Computed values

[r2SCAN+rVV10] ZrNbSe4 [P2/m], +3% uniaxial strain along [001]: maximum first-shell bond length around zirconium = 2.709 angstrom, average lateral strain = -0.568 %
[optB86b-vdW] Hf2Ir3CuSi4 [P-4m2]: formation energy from the elements = -0.7 eV per atom
[SevenNet-0 (machine-learned potential)] SnFe3 [Pm-3m]: longitudinal sound velocity v_l (polycrystalline) = 5.266 km s⁻¹, speed of sound (shear waves, polycrystal) = 2.687 km s⁻¹, Debye temperature Θ_D from the average sound velocity = 373.1 K
[GGA-PBEsol] La4RuAg2 [C2/m], P = 6 GPa: volume per atom = 23 Å³/atom
[HSE06+D3(BJ)] C20H20S2 [P-1] (remark: without LO-TO splitting): highest phonon wavenumber at q = 0 (without LO–TO splitting) = 3209 cm⁻¹
[PBEsol+D3(BJ)] AlInBi4Se8 [P2/m], uniaxial strain ε = +2% along [100]: DOS within ~0.4 eV of E_F = 0.377 states/eV per atom
[HSE06+D3] BiNS2F6 [Cmmm]: calculated VBM–CBM gap = 3.1 eV
[DFT-LDA] pyrite-type SiO2: VRH Poisson's ratio = 0.213, longitudinal sound velocity v_l (polycrystalline) = 11.99 km s⁻¹, speed of sound (shear waves, polycrystal) = 7.240 km s⁻¹, Debye temperature Θ_D from the average sound velocity = 1234 K; vs experimental value: SiO2 (alpha-quartz, P3121): Debye temperature = 572 K (single crystal, 298 K, from elastic constants); SiO2 (amorphous): transverse speed of sound = 3764 m/s (293 K); SiO2 (amorphous, fused quartz): longitudinal speed of sound = 5.94 km/s (298 K, Brillouin scattering); SiO2 (amorphous, vitreous): Poisson's ratio = 0.17 (298 K)
[r2SCAN+D3(BJ)] C18H12F4 [P-1]: volume per atom = 10 Å³/atom; vs experimental value: volume = 10.41 Å³/atom (183 K, diffraction)
[r2SCAN+rVV10] NiWAs2 [P63/mmc], using the NiWP2 cell parameters: calculated VBM–CBM gap = 0.0 eV
[r2SCAN+D3(BJ)] InSeS [C2/m]: formation energy from the elements = -0.7 eV per atom
[PBEsol+SOC] PdCrSe4 [P2/m]: calculated VBM–CBM gap = 0.0 eV
[LAK] GeSb2Te4 [I-4m2] (remark: doubtful: it includes the strain energy of another functional's geometry): formation energy from the elements = 0.1 eV per atom; vs experimental value: GeSb2Te4 (layered tetradymite-like, R-3m): formation enthalpy = -79.14 kJ/mol, or -0.1172 eV/atom (298 K, silver-saturated, extrapolated from 455-505 K, EMF of galvanic cells)
[HISS] C4H6Cl10Ge4 [P-1], uniaxial strain ε = +0.5% along [010]: calculated VBM–CBM gap = 6.0 eV
[r2SCAN meta-GGA] Zr2PdAuGa4 [Amm2]: volume per atom = 17 Å³/atom
[GGA-PBEsol] In6AlAs6P [R3m], -2% biaxial strain in the (0001) plane: volume per atom = 26 Å³/atom